DFT results

We ran PBEsol+D3 on AlIn3O6 (R3) and found that its mean atomic volume is 11.4 Å^3/atom.

We ran PBEsol on Ga2In2As3Sb (Pmm2) and found that its mean atomic volume is 26.8 Å^3/atom.

When NbW (Cmmm) is calculated with WC, the density of states N(E) averaged over approximately EF ± 0.2 eV is 0.601 states/eV per atom and the mean carrier speed at the Fermi energy is 7.667 10⁵ m/s.

We ran PBEsol+D3(BJ) on the (11-20) surface of BeZn2SSe2 (P3m1) (9.5 Å thick) and found that its conduction band minimum below the vacuum level is 3.46 eV.

When the (100) surface of Pt2GeSi (Pmma) (5.0 Å thick) is calculated with PET-MAD-S 1.6 (machine-learned potential), the γ_surf is 0.65 J/m².

When a neutral Be monovacancy in antifluorite Be2B (48-site supercell, μ_Be at the Be-rich limit) is calculated with PET-OMAD-S (machine-learned potential), the ΔEf is 2.80 eV.

When CdMg3S3Se (R3m) is calculated with r2SCAN+rVV10, the mean atomic volume is 23.9 Å^3/atom.

When a neutral native Se interstitial in In2TeSe (P4/mmm) (32 atoms per supercell) is calculated with PBEsol, the density of states N(E) averaged over approximately EF ± 0.4 eV is 0.398 states/eV per atom.

When rock-salt RbH is calculated with optB86b-vdW, the mean atomic volume is 26.2 Å^3/atom. Measurements on it find a volume of 27.35 Å³/atom (298 K, diffraction).

We ran PBE on the (11-20) surface of B2NP (P3m1) (4.3 Å thick) and found that its γ_surf is 0.44 J/m².

When the (010) surface of high-temperature LaBO3 (5.1 Å thick) is calculated with PBE, the conduction band minimum below the vacuum level is 3.03 eV.

We ran rVV10 on a freestanding sheet of orthorhombic GeS (Pnma) (3 ML) and found that its cleavage energy Ecl is 0.53 J/m².